Formula, Symmetry, Case, Theory, Remark, Result, experiment
GaAgP2S6, C2, -, rVV10, -, theoretical smallest direct gap 0.989 eV, -
ZrSe2I2, -, nanosheet, HSE12s, -, theoretical widest gap near the Fermi level 2.152 eV; theoretical gap between filled and empty levels 2.152 eV, -
BaPbHf2O6, Imm2, -, r2SCAN, -, electron effective mass 0.42 m_e, -
PdCaBN, P4/nmm, -, SCAN+rVV10, -, theoretical band gap 0.0 eV, -
Pt3V2S3Se7, -, nanosheet, GAM, -, largest spin moment on one atom 1.449 μB, -
MgAu4Zn2Al, R-3m, -, r2SCAN, -, lattice constant a 4.503 Å; lattice constant c 22.07 Å; density 12.47 g/cm³; mean distance to the nearest neighbour 2.694 Å; shortest distance between two atoms 2.638 Å, -
GdNbO4, I41/amd, -, r2SCAN, -, magnetic moment 1.2 μB/atom, -
Mg8TaNb3O18, P3, -, HSE06, -, density 4.868 g/cm³; mean distance to the nearest neighbour 1.956 Å; lattice constant a 5.149 Å; lattice constant c 13.99 Å; mean distance from Ta to its 6 nearest neighbours 2.002 Å; mean distance from Nb to its 6 nearest neighbours 2.001 Å, -
Ta3S2, I4/mmm, "neutral interstitial O (O_i), 25-atom cell, from the pure elements", SevenNet-l3i5 (machine-learned potential), doubtful: it includes the strain energy of another functional's geometry, formation energy -0.7 eV, -
ordered PtS0.8Se0.6Te0.6, P1, "As dopant on a S site (AsS) (site 4 of 4), 1 in 8", r²SCAN+D3(BJ), -, density of states within about 0.4 eV of the Fermi level 0.209 states/eV per atom, -
wolframite-type WMgO4, -, -, HSE06, -, volume 11 Å³/atom, volume = 10.98 Å³/atom (diffraction)
MoP, P-6m2, -, PBEsol+DMFT, -, largest lasting moment of a d shell in the paramagnet 0.056 μB; largest instantaneous moment of a d shell 1.716 μB; mass enhancement of the quasiparticles 1.090, -
(100) Mg2BaSi2 surface, I4/mmm, 11.5 Å film, r2SCAN, -, surface energy 1.0 J/m2, -
(100) MnKSb surface, P4/nmm, 11.4 Å film, PBEsol, not the ground state, surface energy 0.5 J/m2, -
BiLa2S, R-3m, "Ba dopant on a La site (BaLa), 1 in 14", r²SCAN+D3(BJ)-ATM+SOC, -, density of states within about 0.4 eV of the Fermi level 0.443 states/eV per atom, -
Mn3LaGe2, P63/mmc, "Cu dopant on a Mn site (CuMn) (7-fold site), 4.17% Cu", r2SCAN, -, largest spin moment on one atom 3.804 μB, -
AuPd2Fe, P4/mmm, -, PBEsol+SOC, -, magnetic moment 0.9 μB/atom, -
Sn2Sc5Sb, I4/mcm, "neutral Sc vacancy defect (VSc) (11-fold site), 32-atom cell", v2-sregTM, "doubtful: the average over energy may be far from the value at the Fermi level itself, and can even change the other way", density of states within about 0.4 eV of the Fermi level 1.081 states/eV per atom, -
MgRbSbBr6, P312, "Cl dopant on a Br site (ClBr), 5.56% Cl", HSE06, -, lattice constant a 7.122 Å; lattice constant c 7.698 Å; mean distance from the doped site to its 2 nearest neighbours 2.597 Å; change in volume per atom -0.856 %, -
Ga2Zr5Sb, Fmmm, "neutral interstitial Ga (Ga_i), 32-atom cell, from the pure elements", MACE-MPA-0 (machine-learned potential), -, formation energy 1.5 eV, -
Al12RhRu, Amm2, "neutral interstitial B (B_i), 28-atom cell", rVV10, -, density of states within about 0.4 eV of the Fermi level 0.327 states/eV per atom, -
MoNb2TaSe8, Pmm2, "neutral Se vacancy defect (VSe) (site 1 of 4), 24-atom cell", r²SCAN+rVV10, -, mean outward shift of the defect site's first shell of neighbours 0.228 Å; largest shift of a host atom 0.461 Å, -
Ni6In2C, Fm-3m, "(111) surface, 13.0 Å film", HISS, -, density of states within about 0.2 eV of the Fermi level 0.387 states/eV per atom, -
Ba3AlN3, P63/m, -, r2SCAN, -, volume 23 Å³/atom, -
CoZnTe2O6, P21/c, -, r2SCAN, -, hole mass (harmonic mean over directions) 5.090 m_e; shear modulus (Hill average) 49.94 GPa; Young's modulus (Hill average) 127.2 GPa; largest spin moment on one atom 2.623 μB; energy of mixing from CoTeO3 and ZnTeO3 in the Pnma structure 0.040 meV/atom; Poisson's ratio (Hill average) 0.273, -
(100) ZnFe8 surface, I4/mmm, 8.4 Å film, HSE06, doubtful: it includes the strain energy of another functional's geometry, surface energy 2.0 J/m2, -
ordered In1.25Ga0.25Al0.5NP, Pm, -, PBEsol, -, energy of mixing from Ga3AlN2P2 and In3AlN2P2 in the R3m structure -36.14 meV/atom, -
(110) Ga5FeRu4 surface, P4/mmm, 8.4 Å film, LDA, -, work function 4.8 eV, -
Cu3RhMg4, P4/mmm, -, TM, -, density of states within about 0.4 eV of the Fermi level 0.403 states/eV per atom, -
(001) CdNaRbO2 surface, C2/c, 9.6 Å film, r2SCAN, -, ionization potential 3.6 eV, -
(110) AgScFr2Cl6 surface, Fm-3m, 11.0 Å film, PBEsol, -, surface energy 0.2 J/m2, -
ZnCs2P2Se6, P-1, -, r2SCAN, -, lattice constant a 7.809 Å; lattice constant b 7.844 Å; lattice constant c 12.78 Å, -